First-principles data

compound, space group, case, method, remark, result, expt.
Cu2Ni3Pd5C2, F-43m, -, PBE, -, magnetic moment 0.1 Bohr magnetons per atom, -
Mo4SeTe7, P3m1, -, rev-vdW-DF2, -, ΔEf -0.3 eV/atom, -
Zn4MgO5, I-4m2, -, SevenNet-0 (machine-learned potential), -, lowest Γ-point phonon frequency excluding acoustic modes (imaginary reported as negative) 87.44 cm⁻¹, -
AlLa2As3, P-6m2, at a pressure of 2 GPa, PBE, -, mean atomic volume 26 Å³ per atom, -
ZnGe3O7, C2, -, HSE06@PBE, -, computed minimum vertical band gap 4.221 eV, -
ZrTaNb2N4, Pmm2, -3% biaxial strain in the (001) plane, PET-MAD-S 1.6 (machine-learned potential), -, "total energy per atom referenced to zero strain 35.63 meV per atom; average in-plane normal stress (+ tensile, − compressive) -18.25 GPa", -
nitratine (sodium nitrate), R-3c, ε_biax = -3% in the (0001) plane, HSE03, -, computed band gap 4.6 eV, -
delta-zinc chloride, -, -1.6% [010] uniaxial strain, PET-OMAD-S (machine-learned potential), -, mean atomic volume 25 Å³ per atom, unstrained ZnCl2 (P21/c): volume = 25.33 Å³/atom (diffraction)
wurtzite gallium arsenide, P6_3mc, -, GFN1-xTB (tight binding), -, incompressibility 54 GPa, GaAs (F-43m): bulk modulus = 74.7 GPa
Zn5S2Se2Te, I-4m2, +3% uniaxial strain along [001], PBEsol, -, lowest Γ-point phonon frequency excluding acoustic modes (imaginary reported as negative) 37.73 cm⁻¹, -
CoCuGe2, Pmn21, +0.5% biaxial strain in the (100) plane, PBE, -, "near-Fermi-level density of states (DOS, window half-width ≈ 0.2 eV) 0.400 states/eV per atom", -
WTeMo2O12, P4, ε_biax = -2.25% in the (100) plane, PBEsol, doubtful, mh* (harmonic average over directions) 1.749 mₑ, -
SbAsN2, -, "sheet, +0.75% equibiaxial in-plane strain", PBE, -, conduction band minimum below the vacuum level 3.0 eV, -
SiGe, P3m1, ε_biax = +0.75% in the (0001) plane, Tersoff (force field), without LO-TO splitting, highest-frequency Γ mode without LO–TO splitting 500 cm⁻¹, "Si0.5Ge0.5 (diamond-type random alloy, Fd-3m): highest zone-centre phonon = 490 cm⁻¹ (film, 300 K, Raman scattering)"
quaternary Heusler SnNiCoMn, F-43m, -, r²SCAN, -, magnetic moment 1.5 Bohr magnetons per atom, "saturation moment per atom = 1.2 μB (5 K, magnetisation isotherm to 50 kOe)"
InSbSe3, R3m, ε_biax = +1.5% in the (0001) plane, PBEsol+D3, -, computed minimum vertical band gap 0.640 eV, unstrained InSbSe3 (Pnma): band gap = 0.92 eV (optical measurement)
ZrWTe4, P2_1/m, -, PBE+D3(BJ), -, mean distance d_avg of the 8 nearest atoms from the Zr site 3.056 Å, -
C14 Cr2Ti, P6_3/mmc, -, r²SCAN, -, mean atomic volume 13 Å³ per atom, volume = 14.05 Å³/atom (diffraction)
TaSF2, P4/mmm, ε_biax = +2% in the (001) plane, LDA, -, computed band gap 0.0 eV, -
Cu3Ni, Pmmm, ε_biax = -1.2% in the (001) plane, MEAM (force field), -, "total energy per atom referenced to zero strain 2.943 meV per atom; average in-plane normal stress (+ tensile, − compressive) -3.424 GPa", -
CdPbSSe, R3m, at a pressure of 4 GPa, PBEsol, -, mean atomic volume 23 Å³ per atom, -
ZrPbO2Se, P4mm, ε_biax = +1% in the (100) plane, PBE0@PBE, -, computed band gap 3.7 eV, -
4H-silicon carbide, -, initial structure: P63mc, PW91, -, mean atomic volume 11 Å³ per atom, SiC (R3m): volume = 10.35 Å³/atom (diffraction)
Ge4SSe3, Pm, ε_biax = -0.8% in the (001) plane, rev-vdW-DF2, -, maximum first-shell bond length around germanium 2.605 Å; lattice strain perpendicular to the (001) planes 0.274 %, -
V2MnCoO7, C2, -, PBEsol, -, magnetic moment 0.7 Bohr magnetons per atom, -
HfNbP2, P-6m2, -, PBE, -, "near-Fermi-level density of states (DOS, window half-width ≈ 0.4 eV) 0.430 states/eV per atom", -
NbBa2ScO6, P4/mmm, -, PBE, -, ΔEf -3.1 eV/atom, -
AlGa2InP4, Cm, -, PBE, -, computed band gap 1.4 eV, -
NbTaC2, C2/m, -, MACE-MPA-0 (machine-learned potential), -, "isotropic shear modulus μ (Hill approximation) 199.4 GPa; E_Hill 504.9 GPa; VRH Poisson's ratio 0.266; longitudinal wave speed cL in a polycrystal 7.564 km s⁻¹; speed of sound (shear waves, polycrystal) 4.272 km s⁻¹; elastic-constant Debye temperature TD 630.1 K", -
VNb2Ti3N6, Amm2, "(001) biaxial strain, ε∥ = +3%, ε⊥ = 0", PBE, -, "near-Fermi-level density of states (DOS, window half-width ≈ 0.4 eV) 0.505 states/eV per atom; total energy per atom referenced to zero strain 36.25 meV per atom; average in-plane normal stress (+ tensile, − compressive) 18.55 GPa", -
HfZrO4, I41/a, -, BLYP, -, mean atomic volume 12 Å³ per atom, -
ZrSnS4, P-3m1, -, AM05, -, CBM effective mass 0.48 mₑ, -